Computed values

crystal	space group	system	theory	result	measured
spinel magnesium indium oxide	-	at 10 GPa	GGA-PBEsol	lattice constant a 8.772 Å; density 6.257 g/cm³; mean distance to the nearest neighbour 2.022 Å	MgIn2O4 (spinel, Fd-3m) at ambient pressure: a = 8.81 Å
YSc4InN6	C2/m	-	r²SCAN	lattice constant a 5.626 Å; lattice constant b 9.824 Å; lattice constant c 5.622 Å; density 5.295 g/cm³; mean distance to the nearest neighbour 2.244 Å; β of the conventional cell 109.3 °	-
BaCuO3Pb	Imm2	at 2.5 GPa	GGA-PBEsol	lattice constant a 3.579 Å; lattice constant b 4.022 Å; lattice constant c 12.96 Å; density 8.117 g/cm³; mean distance to the nearest neighbour 2.131 Å	-
ordered Ta0.25Nb0.75As0.5P0.5	Cm	-	GGA-PBE	lattice constant a 12.08 Å; lattice constant b 3.403 Å; lattice constant c 6.824 Å; density 8.280 g/cm³; mean distance to the nearest neighbour 2.561 Å; β of the conventional cell 106.2 °	-
TiBr2	-	sheet, -1.2% uniaxial strain along a shortest lattice vector	r²SCAN	lattice constant a 3.387 Å; lattice constant b 6.212 Å; mean distance to the nearest neighbour 2.598 Å; height between the outermost atoms 3.803 Å; shortest distance from Br to its first shell of neighbours 2.577 Å; longest distance from Br to its first shell of neighbours 2.856 Å	-
AgMo	Cmmm	-1.6% biaxial strain in the (100) plane	r²SCAN	lattice constant a 3.469 Å; lattice constant b 4.004 Å; lattice constant c 4.637 Å; density 10.51 g/cm³; mean distance to the nearest neighbour 2.649 Å; shortest distance from Mo to its first shell of neighbours 2.649 Å	-
AlB5P6	Amm2	-	PBE+D3(BJ)	lattice constant a 6.830 Å; lattice constant b 3.280 Å; lattice constant c 17.50 Å; density 2.261 g/cm³; mean distance to the nearest neighbour 1.882 Å	-
ordered In0.5Ga0.5Se0.5Te0.5	Cm	-	rev-vdW-DF2	lattice constant a 11.50 Å; lattice constant b 4.127 Å; lattice constant c 4.951 Å; density 5.849 g/cm³; mean distance to the nearest neighbour 2.630 Å; β of the conventional cell 109.0 °	-
ordered Hf0.4Ti0.6N	C2/m	-	r²SCAN	lattice constant a 9.761 Å; lattice constant b 4.373 Å; lattice constant c 6.902 Å; density 9.089 g/cm³; mean distance to the nearest neighbour 2.145 Å; β of the conventional cell 135.0 °	-
Ge6PbSi5	P3m1	-1% uniaxial strain along [0001]	GGA-PBE	lattice constant a 4.042 Å; lattice constant c 19.93 Å; density 4.615 g/cm³; mean distance to the nearest neighbour 2.441 Å; shortest distance from Ge to its first shell of neighbours 2.393 Å; longest distance from Ge to its first shell of neighbours 2.760 Å	-
In3GaSe3S	P3m1	-	r2SCAN+D3(BJ)	lattice constant a 3.912 Å; lattice constant c 16.63 Å; density 5.147 g/cm³; mean distance to the nearest neighbour 2.568 Å; shortest distance from Ga to its first shell of neighbours 2.509 Å; longest distance from Ga to its first shell of neighbours 2.614 Å	-
HfNbO8Zr2	Pmm2	+1.2% biaxial strain in the (001) plane	GGA-PBE	lattice constant a 3.643 Å; lattice constant b 3.643 Å; lattice constant c 10.37 Å; density 7.017 g/cm³; mean distance to the nearest neighbour 2.077 Å; shortest distance from O to its first shell of neighbours 2.058 Å	-
tetragonal Cl5CsPb2	-	at 3 GPa	GGA-PBEsol	lattice constant a 7.858 Å; lattice constant c 13.48 Å; density 5.783 g/cm³; mean distance to the nearest neighbour 2.872 Å; shortest distance from Pb to its first shell of neighbours 2.776 Å; longest distance from Pb to its first shell of neighbours 3.048 Å	Cl5CsPb2 (tetragonal layered, I4/mcm) at ambient pressure: a = 8.119, c = 14.749 Å (single crystal, 300 K, single-crystal X-ray diffraction)
BCEu3Pd7	P6_3/mmc	-	PBE+U	lattice constant a 5.640 Å; lattice constant c 15.43 Å	-
AsGePPb	R3m	at 8 GPa	PBE+D3(BJ)	lattice constant a 3.701 Å; lattice constant c 24.27 Å; density 6.675 g/cm³; mean distance to the nearest neighbour 2.374 Å; shortest distance from As to its first shell of neighbours 2.419 Å; longest distance from As to its first shell of neighbours 2.419 Å	-
O5VW	I4mm	-	r²SCAN	lattice constant a 5.095 Å; lattice constant c 8.926 Å; density 4.512 g/cm³; mean distance to the nearest neighbour 1.817 Å; shortest distance from W to its first shell of neighbours 1.817 Å; longest distance from W to its first shell of neighbours 1.873 Å	-